Calculated properties

CaCu2SiTe4 (I-42m) by DFT (PBEsol) -> theoretical smallest direct gap 1.217 eV
monoclinic ZrO<sub>2</sub>, -3.6% uniaxial strain along [010], other dimensions held by PBEsol0 -> theoretical smallest direct gap 6.430 eV [experiment: unstrained ZrO2 (monoclinic, P21/c): smallest direct gap = 5.3 eV (electron energy loss spectroscopy)]
BiTeF (#186), +2% biaxial strain in the (0001) plane by PBE0-1/3+SOC -> theoretical smallest direct gap 2.211 eV, strain energy 5.475 meV/atom, avg. in-plane stress (+ = tension) 1.495 GPa
GeClBr (#62), on the lattice of GeClI by r2SCAN meta-GGA -> theoretical smallest direct gap 2.917 eV
Cd<sub>3</sub>BeTe<sub>4</sub> (#121) by DD-r2SCANH -> theoretical smallest direct gap 2.296 eV
anticotunnite Li<sub>2</sub>S, -0.5% biaxial strain in the (100) plane by DD-r2SCANH -> theoretical smallest direct gap 6.223 eV
TaN (#109), +2.4% biaxial strain in the (001) plane, other dimensions held by HSEsol -> theoretical smallest direct gap 1.188 eV
BaMgNa2V2O8 (P-3) by SCAN+rVV10 -> theoretical smallest direct gap 4.333 eV
ScSbS<sub>3</sub> (#161) by HSE06 hybrid DFT -> theoretical smallest direct gap 2.372 eV
4H-GaSe, -2% uniaxial strain along [11-20] by DFT-LDA -> theoretical smallest direct gap 0.920 eV [experiment: GaSe (P63mc): band gap = 3.5 eV (film, 1 layer, 77 K, scanning tunnelling spectroscopy)]
LaCoH6 (R-3m), -0.5% biaxial strain in the (0001) plane by HSE06 hybrid DFT -> theoretical smallest direct gap 3.433 eV
LuAlO3 (Imma) by r2SCAN meta-GGA -> theoretical smallest direct gap 5.213 eV
LaCaCsCl<sub>6</sub> (#149) by DSH -> theoretical smallest direct gap 9.386 eV
InRb<sub>2</sub>CsI<sub>6</sub> (#146), on the lattice of CsRb2YI6 by HSE06 hybrid DFT -> theoretical smallest direct gap 2.871 eV
β-BeO, +0.5% uniaxial strain along [001] by r2SCAN0 -> theoretical smallest direct gap 10.36 eV [experiment: unstrained BeO (wurtzite, P63mc): band gap = 10.6 eV]
Cu2Al2SeSTe2 (C2) by DFT (PBEsol) -> theoretical smallest direct gap 0.710 eV
In<sub>2</sub>Al<sub>5</sub>As<sub>5</sub>Bi<sub>2</sub> (#160) by HSE06 hybrid DFT -> theoretical smallest direct gap 0.423 eV
Cu<sub>3</sub>NaO<sub>2</sub> (#3) by r2SCAN meta-GGA -> theoretical smallest direct gap 1.248 eV
HfSSe (#156), at 6 GPa by PBEsol0 -> theoretical smallest direct gap 2.408 eV
Cd5ZnSSe5 (R3), -0.5% biaxial strain in the (0001) plane by HSE12s -> theoretical smallest direct gap 1.859 eV, strain energy 0.407 meV/atom, avg. in-plane stress (+ = tension) -0.480 GPa
ZnSiO<sub>3</sub> (#38) by DD-r2SCANH -> theoretical smallest direct gap 7.090 eV
Ga<sub>2</sub>In<sub>2</sub>PAs<sub>3</sub> (#160), +2% biaxial strain in the (10-10) plane by r2SCAN meta-GGA (remark: doubtful: the gap is so narrow that the bands may be crossed or inverted) -> theoretical smallest direct gap 0.089 eV
BiO<sub>2</sub> (#15), +3% uniaxial strain along [001], other dimensions held by HISS -> theoretical smallest direct gap 3.235 eV, strain energy 7.319 meV/atom, σ (uniaxial, tension positive) 5.549 GPa [experiment: unstrained BiO2 (C2/c): optical gap = 2.0 eV (at an unstated temperature)]
MgK<sub>2</sub>SiS<sub>4</sub> (#121) by HSE06 hybrid DFT -> theoretical smallest direct gap 4.896 eV, harmonic mean of the directional hole effective masses 1.340 m_e